Simulation summary

r2SCAN run on Hf15PbGe16 (Cm) finished: magnetization M = 0.0 Bohr magnetons per atom
r2SCAN+rVV10 run on CdBe4Te5 (I-4m2) finished: magnetization M = 0.0 Bohr magnetons per atom
r2SCAN run on HoIrGe (holmium iridium germanide) (Pnma, No. 62) (remark: 4f moments left out) finished: magnetization M = 0.0 Bohr magnetons per atom
r2SCAN run on intermetallic PuNi2Ga (Pmma, No. 51) finished: magnetization M = 0.0 Bohr magnetons per atom
r2SCAN+rVV10 run on KAlO2 (I-42d) finished: magnetization M = 0.0 Bohr magnetons per atom
r2SCAN+rVV10 run on intermetallic Sr2CuIn3 (Cm, No. 8) finished: magnetization M = 0.0 Bohr magnetons per atom
r2SCAN+rVV10 run on NbNaO2F2 (P21/c, No. 14) finished: magnetization M = 0.0 Bohr magnetons per atom
r2SCAN run on cubic perovskite strontium ferrate(IV) finished: magnetization M = 0.8 Bohr magnetons per atom [experiment: saturation moment per atom 0.7 μB (in a saturating field, 4 K, pulsed-field magnetization along [111])]